Calculated properties

OFR2 predicts that LaMo2Si2C in P4/mmm, No. 123 has a mean atomic volume of 16.2 A^3/atom.

GGA-PBEsol predicts that In4Sn4BiSb3 in P-43m, No. 215 (remark: doubtful: the cell and its end members may not have kept one structure) has a mixing energy relative to InSnBi and InSnSb in the F-43m structure of -0.182 meV per atom.

PET-OMat-S (machine-learned potential) gives CuPdAu7 in P312 a VRH shear modulus G of 17.47 GPa, a Hill Young's modulus EH of 50.31 GPa, a highest zone-center phonon frequency of the computed cell of 160.1 cm⁻¹, a mixing energy relative to Pd2Au7 and Cu2Au7 in the P-31m structure of -6.625 meV per atom, a Poisson's ratio (Voigt–Reuss–Hill average) of 0.440 and a polycrystalline P-wave velocity of 3.110 km s⁻¹.

r²SCAN gives BaCaMgAu2 in I-4m2, No. 119 a formation energy from the elements of -0.65 eV per atom.

HSE06 predicts that NiCo2SiGe in P-6m2 has a computed electronic band gap of 0.00 eV.

PET-OMat-S (machine-learned potential) gives ZrIrZnIn in F-43m, No. 216 a lowest optical-branch frequency at the BZ center (negative for an imaginary mode) of 96.09 cm⁻¹.

MS0 gives InB5P4As2 in P3m1, No. 156 a mean atomic volume of 14.5 A^3/atom.

rVV10 gives PbMgSe2 in R3m, No. 160 a second-order elastic constant C13 of 21.75 GPa, a second-order elastic constant C33 of 73.45 GPa, a second-order elastic constant C44 of 7.00 GPa, a Poisson's ratio (Voigt–Reuss–Hill average) of 0.361, a polycrystalline P-wave velocity of 3.084 km s⁻¹ and a S-wave velocity of the polycrystalline material of 1.439 km s⁻¹.

WC gives Cd4SeTe3 in Cmmm a D(E) averaged from about 0.2 eV below to about 0.2 eV above EF of 0.465 states/eV per atom.

PET-OMAD-S (machine-learned potential) predicts that NbTi3C2N2 in I4/mmm has a formation energy from the elements of -1.37 eV per atom.

HSE06 gives Ba2ZrSnO6 in Fm-3m, No. 225 a computed lowest direct bandgap of 5.919 eV. In experiments on BaZr0.5Sn0.5O3 (alloy, Pm-3m), the band gap is 4.2 eV (UV-vis diffuse reflectance at room temperature).

LDA predicts that BaCaZn2Ag2 in P-3m1, No. 164 has a D(E) averaged from about 0.2 eV below to about 0.2 eV above EF of 0.597 states/eV per atom.

HISS predicts that Ca2AgSn in P4/mmm has a D(E) averaged from about 0.2 eV below to about 0.2 eV above EF of 0.357 states/eV per atom.

GGA-PBEsol gives Na2CaCl4 in C2/m, No. 12 a VRH shear modulus G of 7.87 GPa, a Hill Young's modulus EH of 20.91 GPa, a Poisson's ratio (Voigt–Reuss–Hill average) of 0.328, a polycrystalline P-wave velocity of 3.803 km s⁻¹ and a S-wave velocity of the polycrystalline material of 1.925 km s⁻¹.

LDA predicts that MnIr3 in Pm-3m has a mean atomic volume of 13.1 A^3/atom.

optB86b-vdW gives aluminum diboride in P6/mmm, No. 191 a mean atomic volume of 8.6 A^3/atom.

GGA-PBEsol predicts that K4SiGeP4 in I222 (+1% uniaxial strain along [001]) has a mean atomic volume of 27.3 A^3/atom.

rVV10 predicts that SbS in P-3m1, No. 164 (shear strain of +1.5% between the [11-20] and [0001] directions) has a lowest optical-branch frequency at the BZ center (negative for an imaginary mode) of 15.78 cm⁻¹.

SevenNet-l3i5 (machine-learned potential) gives lead chloride in P21/m, No. 11 a lowest optical-branch frequency at the BZ center (negative for an imaginary mode) of 33.67 cm⁻¹.

HISS gives LaSc2NS2 in P-3m1, No. 164 a lowest optical-branch frequency at the BZ center (negative for an imaginary mode) of 110.1 cm⁻¹.

GGA-PBEsol predicts that KRhSe2 in P-3m1 has a mean atomic volume of 22.6 A^3/atom.

r²SCAN gives LiSe2 in P21/c a lowest optical-branch frequency at the BZ center (negative for an imaginary mode) of -53.89 cm⁻¹.

HSE06 gives ZnTeO4 in P2/c, No. 13 (at the lattice parameters of ZnWO4) (remark: without LO-TO splitting) a highest phonon wavenumber at q = 0 (without LO–TO splitting) of 807 cm⁻¹.

GGA-PBEsol predicts that GaAl5N5P in R3, No. 146 has a hole effective mass (harmonic mean over directions) of 0.750 m₀, a VRH shear modulus G of 91.19 GPa, a Hill Young's modulus EH of 231.2 GPa, a second-order elastic constant C11 of 305.1 GPa and a second-order elastic constant C12 of 118.3 GPa.

HSE06 predicts that Na2Au2SnPbO4 in C2, No. 5 has a computed electronic band gap of 1.10 eV.

MACE-MPA-0+D3(BJ) (machine-learned potential) gives BaSrTe2O6 in R-3 a VRH shear modulus G of 18.49 GPa, a Hill Young's modulus EH of 48.29 GPa, a second-order elastic constant C11 of 93.44 GPa, a second-order elastic constant C12 of 46.03 GPa, a second-order elastic constant C13 of 27.07 GPa and a second-order elastic constant C33 of 37.83 GPa.

GGA-PBEsol gives PbGe3 in I-42d, No. 122 a D(E) averaged from about 0.4 eV below to about 0.4 eV above EF of 0.112 states/eV per atom.

PET-OMAD-S (machine-learned potential) gives Re9CN2 in P-62m a bulk elastic modulus of 384 GPa.

SCAN predicts that Cs4Zn2SnSi in Amm2, No. 38 (remark: doubtful: it includes the strain energy of another functional's geometry) has a formation energy from the elements of -0.16 eV per atom.

r²SCAN predicts that magnesium boron nitride in P4/mmm, No. 123 (-1% biaxial strain parallel to (001)) has a mean atomic volume of 10.4 A^3/atom. When unstrained Mg3BN3 (P63/mmc) is measured, the volume is 12.46 Å³/atom (diffraction).

r²SCAN gives PdNiGe in P4/nmm (-0.75% biaxial strain in the (110) plane) a lattice strain perpendicular to the (110) planes of 0.678 %.

OFR2 gives Hf2Cu3Ga in R-3m, No. 166 a net magnetization of 0.31 μB per atom.